Q: What does HSE06@PBE give for O$_6$Pb$_2$SSe (Pm)?
A: The calculated band gap is 4.10 eV.

Q: What does LDA give for wolframite-type NbO$_4$Sc ((001)-plane biaxial strain: +1%)?
A: The calculated band gap is 3.49 eV.
As measured, unstrained NbO4Sc (monoclinic wolframite-type, P2/c) has a band gap of 4.8 eV (powder, UV-vis diffuse reflectance).

Q: What does rev-vdW-DF2 give for a sheet of SnGeSe2 (+1.5% biaxial strain in its plane)?
A: The calculated band gap is 1.02 eV.

Task: estimate the PBEsol result for PbTaTe$_3$ (P6$_3$/mmc) (at 3 GPa).
Answer: calculated band gap 0.00 eV